Simulation summary

Crystal & Space group & Case & Theory & Remark & Result & experimental value \\
\hline
hexagonal TaPbS2 & P6_3/mmc, No. 194 & Sb substituting for Pb, 1 of 8 replaced & PET-OMAD-S (machine-learned potential) & - & substitution energy 0.26 eV & - \\
tetragonal silver gallium sulfide & - & (110) facet, 4.1 Å thin film & PET-MAD-S 1.6 (machine-learned potential) & - & surface energy 0.40 J m⁻² & - \\
trigonal Pt4O4SeS3 & P3m1, No. 156 & - & rVV10 & - & computed min. direct gap 0.732 eV & - \\
monoclinic Sc4Fe3CoRh4 & P2/m, No. 10 & - & DFT-LDA & doubtful: it includes the strain energy of another functional's geometry & mixing enthalpy with respect to Imma ScFeRh and Imma ScCoRh 4.784 meV per atom & - \\
zinc-blende Sn0.5Ge0.5 & - & (110) facet, H-terminated 4.4 Å slab & DFT (PBE) & - & valence band maximum below the vacuum level 4.94 eV & - \\
hexagonal SnMoSe4 & P-6m2, No. 187 & Sb substituting for Sn, 1 of 4 replaced & rev-vdW-DF2 & - & mean density of states in a window of roughly ±0.4 eV centred on E_F 0.360 states/eV per atom & - \\
PdNiAgIn2 & P3m1 & - & PW91 & doubtful: it includes the strain energy of another functional's geometry & formation enthalpy -0.14 eV per atom & - \\
monoclinic Nb2CN & Pm, No. 6 & W substituting for Nb (site 5 of 8), 1 of 16 replaced & PET-MAD-S 1.6 (machine-learned potential) & doubtful: the cells may differ in a second way, such as a distortion that only some of them made, so their differences needn't come from the stated change & substitution energy 1.86 eV & - \\
triclinic Mo2CrWB16 & P-1, No. 2 & - & DFT (PBEsol) & - & formation enthalpy -0.22 eV per atom & - \\
rhombohedral ordered In0.2Ga0.8P0.6As0.4 & R3m, No. 160 & (11-20) facet, 6.0 Å thin film & DFT (PBE) & - & surface energy 0.61 J m⁻² & - \\
monoclinic Bi4Sb2STe8 & C2/m, No. 12 & sheet, 1 layer thick & hybrid DFT (HSE06) & - & E_vac − E_CBM 4.37 eV & - \\
rhombohedral ZrSiC2 & R3m, No. 160 & - & SevenNet-l3i5 (machine-learned potential) & - & atomic volume 13.9 A^3/atom & - \\
trigonal ordered In0.5Ga0.5As0.5Sb0.5 & P3m1, No. 156 & (11-20) facet, 4.3 Å thin film & B3LYP & - & E_vac − E_CBM 3.19 eV & - \\
monoclinic TaMo3S6Se2 & Pm, No. 6 & Cl substituting for S (site 2 of 6), 1 of 12 replaced & GFN1-xTB (tight binding) & - & mean density of states in a window of roughly ±0.4 eV centred on E_F 0.200 states/eV per atom & - \\
cubic Co3NiSi8 & Pm-3m, No. 221 & neutral Si vacancy, 24-atom simulation cell & DFT (PBE) & - & mean density of states in a window of roughly ±0.4 eV centred on E_F 0.367 states/eV per atom & - \\
Cd3Hg3Se2STe3 & Cm & - & hybrid DFT (HSE06) & doubtful: it includes the strain energy of another functional's geometry & mixing enthalpy with respect to R3m CdHgSeTe and R3m CdHgSTe -0.515 meV per atom & - \\
trigonal Zr10SiAsSb6 & P-31m, No. 162 & - & DFT (r2SCAN) & doubtful: it includes the strain energy of another functional's geometry & mixing enthalpy with respect to P63/mcm Zr5SiSb3 and P63/mcm Zr5AsSb3 1.439 meV per atom & - \\
B4 magnesium selenide & - & (11-20) facet, 4.2 Å thin film & DFT (PBEsol) & - & surface energy 0.43 J m⁻² & - \\
Ta3Nb3As2P4 & Cm & - & MACE-MPA-0 (machine-learned potential) & - & formation enthalpy -0.80 eV per atom & - \\
orthorhombic AlBN2 & Pmc2_1, No. 26 & - & MACE-MPA-0 (machine-learned potential) & - & formation enthalpy -1.10 eV per atom & - \\
trigonal vanadium diselenide & P-3m1, No. 164 & Cl substituting for Se, +1.5% biaxial strain in the (0001) plane, 1/16 doping & DFT (r2SCAN) & - & mean density of states in a window of roughly ±0.4 eV centred on E_F 0.444 states/eV per atom; spin polarization near the Fermi level -11.31 %; maximum local spin moment 1.422 μB & - \\
rhombohedral ordered W0.8Mo0.2 & R-3m, No. 166 & - & DFT (PBEsol) & - & a-axis length 4.453 Å; c-axis lattice parameter 13.64 Å & - \\
AlGa3Sb3Bi & Pmm2 & - & DFT (PBEsol) & - & atomic volume 29.5 A^3/atom & - \\
C & Fmmm & sheet, 1 layer & DFT (PBE) & - & E_vac − E_F 4.25 eV & C (graphene, P63/mmc): work function 4.6 eV (monolayer) \\